When K3GdF6 [P21/c] is calculated with PET-OMat, harmonic, on a structure that the potential relaxed and DFT didn't (remark: without LO-TO splitting), the highest-frequency Γ mode without LO–TO splitting is 442 cm-1.
When magnesium aluminate spinel [No. 227] is calculated with vdW-DF2 (remark: without LO-TO splitting), the highest-frequency Γ mode without LO–TO splitting is 729 cm-1. Experiment gives it a highest zone-centre phonon of 768 cm⁻¹ (cubic spinel, single crystal, confocal Raman).
When ZrAu2 [I4/mmm] is calculated with rVV10, the ΔEf is -0.58 eV/atom.
We ran optB88-vdW on Mo [Im-3m] and found that its lattice parameter along the a axis is 3.161 Å. When Mo (Im-3m) is measured, a = 3.147 Å (body-centred cubic).
We ran r2SCANh on ZnMn2O4 (zinc manganite) [No. 141] (remark: in its own antiferromagnetic order) and found that its net magnetic moment μ is 0.00 μB/atom.
When OsSe2 (osmium diselenide) [No. 205] is calculated with HSE06, corrected for spin-orbit coupling, the theoretical band gap is 0.61 eV.
We ran revPBE+D3 on double perovskite tricalcium tungstate and found that its average volume per atom is 12.9 Å^3/atom. As measured, it has a volume of 12.91 Å³/atom (diffraction).
When FeBr2 (iron(II) bromide) [No. 164] (r2SCAN+U+rVV10 relaxed structure) is calculated with r2SCAN+U+rVV10 with independent particles and G0W0's gap, where absorption reaches 1 per μm, the theoretical optical bandgap (Eg^opt) is 2.06 eV.